1. ScMn4Al8 (I4/mmm, tetragonal), uniaxial strain ∥ [100]: +0.5%: PBEsol lattice constant c 4.867 Å, density ρ 4.378 g cm⁻³, average nearest-neighbor distance ⟨dNN⟩ 2.541 Å, distance from aluminum to the closest atom in its first coordination shell 2.496 Å, longest Al–neighbour distance in the first coordination sphere 3.142 Å, mean lateral strain ε_lat -0.090 % [lab value: unstrained ScMn4Al8 (I4/mmm): a = 8.773, c = 5.063 Å (diffraction)]
2. rock-salt CaO (Fm-3m), +2% biaxial strain in the (001) plane: r2SCAN+D3(BJ)-ATM (remark: without LO-TO splitting) maximum zone-center phonon frequency (no LO-TO splitting) 319 cm⁻¹ [lab value: unstrained CaO (Fm-3m): highest zone-centre phonon = 295 cm⁻¹ (infrared dielectric response)]
3. ordered Mg0.5Zn0.5O (R-3m, rhombohedral), uniaxial strain ∥ [0001]: -0.75%: PBEsol mean atomic volume 9.5 Å^3/atom
4. Zr2AlC MAX phase (P6_3/mmc, hexagonal): WC D(E) averaged from about 0.2 eV below to about 0.2 eV above EF 0.340 states/eV per atom
5. ordered CdS0.2Se0.4Te0.4 (Imm2, orthorhombic): PET-MAD-S 1.6 (machine-learned potential) mean atomic volume 24.5 Å^3/atom
6. Sc6NiTe2 (P-62m, hexagonal), uniaxial strain ∥ [11-20]: -1.6%: PBEsol D(E) averaged from about 0.2 eV below to about 0.2 eV above EF 1.213 states/eV per atom, strain energy 0.654 meV/atom, stress along the uniaxial loading direction (positive for tension) -1.140 GPa
7. 4H-carborundum, ε_biax = +2.4% in the (0001) plane: GW (G0W0 from PBE) computed energy gap 2.87 eV [lab value: unstrained SiC (4H, P63mc): band gap = 3.26 eV (300 K)]
8. Ba2BiVO6 (P4/mmm): PBEsol mean atomic volume 14.6 Å^3/atom
9. ZrCr3N4 (Cmmm, orthorhombic): PET-OMat-S (machine-learned potential) (remark: without LO-TO splitting) maximum zone-center phonon frequency (no LO-TO splitting) 603 cm⁻¹
10. Hf3Ti5Si8 (Pm), +1.5% biaxial strain in the (001) plane, other dimensions held: PBE computed energy gap 0.00 eV
11. Zr3MoN4 (Cmmm, orthorhombic): MACE-MPA-0 (machine-learned potential) mean atomic volume 11.8 Å^3/atom
12. PdPt (P4/mmm, tetragonal), lattice parameters set to PdNi values: EAM (force field) B0 417 GPa
13. Mn3FeNi12 (P4/mmm, tetragonal): RPBE (remark: doubtful: it includes the strain energy of another functional's geometry) formation energy from the elements -0.04 eV/atom
14. IrPdSi2 (P21/m): SevenNet-l3i5 (machine-learned potential) modulus of rigidity (Hill average) 38.39 GPa, VRH Young's modulus 106.5 GPa
15. ordered Sn0.5Ge0.5N (Ima2, orthorhombic): PBEsol conduction-band effective mass 0.27 m0
16. KScNb2O6 (P4/mmm, tetragonal): PBE density ρ 4.740 g cm⁻³, average nearest-neighbor distance ⟨dNN⟩ 2.147 Å, cell parameter a 4.019 Å, lattice constant c 7.936 Å, mean distance between the niobium site and the 6 closest atoms 2.006 Å